PbCd<sub>5</sub>S<sub>3</sub>Se<sub>3</sub> (Cm) | DD-r²SCANH | calculated widest gap in the density of states around E<sub>F</sub>: 2.004 eV | calculated E<sub>gap</sub> (HOMO-LUMO): 2.004 eV
Zn<sub>3</sub>Mo<sub>2</sub>O<sub>9</sub> (P2<sub>1</sub>/m), gallium substitutional on molybdenum (Ga<sub>Mo</sub>) (site 2 of 2), 1 in 4 | HISS | calculated widest gap in the density of states around E<sub>F</sub>: 1.885 eV | calculated E<sub>gap</sub> (HOMO-LUMO): 1.028 eV | total spin moment per cell: 3 μ_B | highest spin moment of any atom: 0.835 μ_B
Cd<sub>3</sub>Zn<sub>5</sub>Te<sub>8</sub> (Cm), antimony substitutional on tellurium (Sb<sub>Te</sub>) (site 6 of 8), 1 in 24 | HSE06 (remark: doubtful: a missing or small moment may come from starting with too little spin, or none) | calculated widest gap in the density of states around E<sub>F</sub>: 1.217 eV | total spin moment per cell: 0.000 μ_B | highest spin moment of any atom: 0.000 μ_B
FrScSe<sub>2</sub> (P6<sub>3</sub>/mmc), arsenic substitutional on selenium (As<sub>Se</sub>), 1 in 16 | HSE06 | calculated widest gap in the density of states around E<sub>F</sub>: 1.003 eV | calculated E<sub>gap</sub> (HOMO-LUMO): 0.420 eV | total spin moment per cell: 1 μ_B | highest spin moment of any atom: 0.302 μ_B
NaHF<sub>2</sub> (Pnnm) | HSE06 | calculated widest gap in the density of states around E<sub>F</sub>: 9.562 eV | calculated E<sub>gap</sub> (HOMO-LUMO): 9.562 eV
LaNi<sub>2</sub>O<sub>4</sub> (I4<sub>1</sub>/a), neutral vacant lanthanum site (Vac<sub>La</sub>), 28-atom cell | HSE06 | calculated widest gap in the density of states around E<sub>F</sub>: 2.111 eV | calculated E<sub>gap</sub> (HOMO-LUMO): 2.111 eV | total spin moment per cell: 7 μ_B | highest spin moment of any atom: 0.860 μ_B
Bi4Ta2O11 (P-1) | HSE06 | calculated widest gap in the density of states around E<sub>F</sub>: 4.115 eV | calculated E<sub>gap</sub> (HOMO-LUMO): 4.115 eV
RbTlCdSe<sub>2</sub> (C2/m), phosphorus substitutional on selenium (P<sub>Se</sub>) (3-fold site), 1 in 12 | r2SCAN | calculated widest gap in the density of states around E<sub>F</sub>: 0.977 eV | calculated E<sub>gap</sub> (HOMO-LUMO): 0.434 eV
ScInGaN<sub>3</sub> (P3m1) | HISS | calculated widest gap in the density of states around E<sub>F</sub>: 2.766 eV | calculated E<sub>gap</sub> (HOMO-LUMO): 2.766 eV
Cd<sub>8</sub>S<sub>4</sub>SeTe<sub>3</sub> (P1), neutral sulfur interstitial (S<sub>i</sub>), 32-atom cell | PBEsol | calculated widest gap in the density of states around E<sub>F</sub>: 0.338 eV | calculated E<sub>gap</sub> (HOMO-LUMO): 0.338 eV
ZrGeO<sub>4</sub> (I4<sub>1</sub>/amd), phosphorus substitutional on oxygen (P<sub>O</sub>), 1 in 24 | HSE06 | calculated widest gap in the density of states around E<sub>F</sub>: 1.852 eV | calculated E<sub>gap</sub> (HOMO-LUMO): 1.807 eV | total spin moment per cell: 1 μ_B | highest spin moment of any atom: 0.392 μ_B
ordered In<sub>0.25</sub>Ga<sub>0.25</sub>Al<sub>0.5</sub>N (I-4) | HSE06@PBE | calculated widest gap in the density of states around E<sub>F</sub>: 3.301 eV | calculated E<sub>gap</sub> (HOMO-LUMO): 3.301 eV
AgNCO (R-3) | TM | calculated widest gap in the density of states around E<sub>F</sub>: 2.985 eV | calculated E<sub>gap</sub> (HOMO-LUMO): 2.985 eV
half-Heusler VCoGe | HSE06 | calculated widest gap in the density of states around E<sub>F</sub>: 1.616 eV | calculated E<sub>gap</sub> (HOMO-LUMO): 1.616 eV
antifluorite Mg<sub>2</sub>Ge | HSE06 | calculated widest gap in the density of states around E<sub>F</sub>: 0.529 eV | calculated E<sub>gap</sub> (HOMO-LUMO): 0.529 eV [measured: band gap 0.57 eV (CaF2 type, indirect, optical)]
double perovskite Sr2AlTaO6 (Fm-3m), Ca substituting for Sr, 1 in 8 | HSE06 | calculated widest gap in the density of states around E<sub>F</sub>: 5.269 eV | calculated E<sub>gap</sub> (HOMO-LUMO): 5.269 eV
ζ-Nb<sub>2</sub>O<sub>5</sub>, germanium substitutional on oxygen (Ge<sub>O</sub>) (next to 3 Nb), 1 in 20 | DD-PBE0 | calculated widest gap in the density of states around E<sub>F</sub>: 2.285 eV | calculated E<sub>gap</sub> (HOMO-LUMO): 1.368 eV [measured: undoped Nb2O5 (phase not stated): band gap 3.4 eV (approximate)]
CsGaSe<sub>2</sub> (C2/c), neutral vacant gallium site (Vac<sub>Ga</sub>), 32-atom cell | PBEsol | calculated widest gap in the density of states around E<sub>F</sub>: 1.675 eV | calculated E<sub>gap</sub> (HOMO-LUMO): 0.040 eV
w-BN, arsenic substitutional on boron (As<sub>B</sub>), 1 in 36 | GW (G₀W₀@r²SCAN) | calculated widest gap in the density of states around E<sub>F</sub>: 3.459 eV | calculated E<sub>gap</sub> (HOMO-LUMO): 2.358 eV [measured: undoped BN (hexagonal, P63/mmc): band gap 6.4 eV (approximate)]
Cd<sub>2</sub>GeAs<sub>4</sub> (Pnma), lead substitutional on cadmium (Pb<sub>Cd</sub>), 1 in 8 | HSE06 | calculated widest gap in the density of states around E<sub>F</sub>: 0.383 eV | calculated E<sub>gap</sub> (HOMO-LUMO): 0.383 eV
Zn6S5Se (C222), neutral S vacancy (site 3 of 3), 24-atom cell | DD-RSH-CAM | calculated widest gap in the density of states around E<sub>F</sub>: 2.940 eV | calculated E<sub>gap</sub> (HOMO-LUMO): 2.940 eV
CaF2 (Pnma), Sr substituting for Ca, 1 in 8 | ωB97X | calculated widest gap in the density of states around E<sub>F</sub>: 14.78 eV | calculated E<sub>gap</sub> (HOMO-LUMO): 14.78 eV [measured: undoped CaF2 (Fm-3m): band gap 12.0 eV]
wolframite-type GaTaO<sub>4</sub>, silver substitutional on tantalum (Ag<sub>Ta</sub>), 1 in 8 | HSE06 | calculated widest gap in the density of states around E<sub>F</sub>: 2.998 eV | calculated E<sub>gap</sub> (HOMO-LUMO): 2.102 eV [measured: undoped GaTaO4 (P2/c): band gap 4.61 eV (powder, diffuse reflectance)]
scheelite-type LuVO<sub>4</sub> (I4<sub>1</sub>/a), silver substitutional on vanadium (Ag<sub>V</sub>), 1 in 4 | r²SCAN50 (remark: doubtful) | calculated widest gap in the density of states around E<sub>F</sub>: 5.194 eV [measured: undoped LuVO4 (I41/amd): band gap 3.87 eV (luminescence excitation spectra)]